Computed values

crystal  space group  experiment  functional  result
Ta3W5MoAs  P4/nmm  -  r²SCAN  net magnetic moment 0.00 μB/atom
Ba2Ca2Fe4O9  P4/mmm  -  r²SCAN  net magnetic moment 0.00 μB/atom
LaFeNiGe2  I-4m2  -  r²SCAN  net magnetic moment 0.00 μB/atom
BaBeSi2O6  P1  -  HSE  calculated band gap 7.23 eV
cristobalite-like BPO4  -  -  DD-RSH-CAM  calculated excess of the least direct gap over the band gap by DD-RSH-CAM 0.16 eV
CsRa2Br5  I4/mcm  -  r2SCAN+rVV10  formation energy -2.36 eV/atom
SeIBr  R3  -  r2SCAN+D4  net magnetic moment 0.00 μB/atom
Na2PtHgBi2  I-42d  -  r²SCAN  net magnetic moment 0.00 μB/atom
Ni2SiO4  Fd-3m  volume 9.30 Å³/atom (296 K, diffraction)  GGA-PBE  volume 9.6 Å³/atom
Ba4Zr5O14  Cmmm  -  HSE  calculated band gap 4.49 eV
Na2(N3)F  C2/m  -  r²SCAN  formation energy -1.06 eV/atom
LiTaO2  P6_3/mmc  -  r²SCAN  density 9.63 g/cm³; energy above competing phases -29 meV/atom; cohesive energy 6.39 eV/atom